We ran rev-vdW-DF2 on monoclinic MoBr3 (molybdenum(III) bromide) [C2/m] and found that its heat of formation is -0.6 eV per atom. Experiment gives MoBr3 (phase not stated) a formation enthalpy of -284 kJ/mol (298 K).

When Li5Sn [Cmcm] is calculated with PBE, the D_calc is 2.38 g/cm³, the cohesive energy of the solid is 2.17 eV per atom and the N(E_F) is 0.36 per eV per atom.

When SrLaZnInSe5 [Cmc21] is calculated with HSE06, the computed lowest direct bandgap is 1.28 eV.

When orthorhombic Cd2TaO3(BO3) [Cmcm] is calculated with r²SCAN, the heat of formation is -2.2 eV per atom.

We ran PBE on rhombohedral LuAlO3 (lutetium orthoaluminate) [R-3c] and found that its net magnetic moment μ is 0.0 μB per atom.

When tetragonal Tl2AgSbSe4 [I-42m] is calculated with r2SCAN+rVV10, the ΔE vs. competing phases is 23 meV/atom.

We ran PBE on orthorhombic Ba2Bi2Te [Fmmm] and found that its mean atomic volume is 40 Å^3/atom.

We ran r2SCAN+rVV10 on Ge3As3Te2 [R-3m] and found that its mean atomic volume is 25 Å^3/atom.

We ran the RPA on formation and cohesion (on PBEsol's orbitals) on CrB-type strontium monosilicide and found that its RPA energy of formation ΔE_f is -0.50 eV per atom and its RPA cohesive energy is 3.42 eV per atom. Measurements on it find a formation enthalpy of -103.4 kJ/mol (powder, 298 K, Knudsen effusion mass spectrometry and weight loss).

We ran HSE06 on orthorhombic K2LiCuO2 [Fmmm] and found that its computed band gap E_g is 2.9 eV.

When cubic Sr(OH)Br (strontium hydroxide bromide) [P2_13] is calculated with r2SCAN+rVV10, the D_calc is 3.98 g/cm³, the ΔE vs. competing phases is 12 meV/atom and the cohesive energy of the solid is 4.36 eV per atom.

We ran r²SCAN on orthorhombic LaNb2O6 [Pmma] (remark: the magnetic order is undecided) and found that its net magnetic moment μ is 0.0 μB per atom.

When monoclinic CsAgCuF6 [C2/c] is calculated with r²SCAN, the D_calc is 4.72 g/cm³, the ΔE vs. competing phases is 3 meV/atom and the cohesive energy of the solid is 3.35 eV per atom.

When scheelite-type SrMoO4 [I41/a] is calculated with r2SCAN+U, the D_calc is 4.69 g/cm³ and the ΔE vs. competing phases is -251 meV/atom. Experiment gives it a density of 4.662 g/cm³ (scheelite).

When tetragonal BaRh2P2 [I4/mmm] is calculated with PBE, the D_calc is 6.72 g/cm³, the ΔE vs. competing phases is -99 meV/atom, the cohesive energy of the solid is 5.05 eV per atom and the N(E_F) is 0.69 per eV per atom.

We ran G0W0 with the Bethe-Salpeter equation (from r2SCAN) on calcium metaborate-I (remark: estimated for the indirect exciton, with the direct one at 7.64 eV) and found that its computed optical energy gap from BSE on top of G0W0 is 7.47 eV.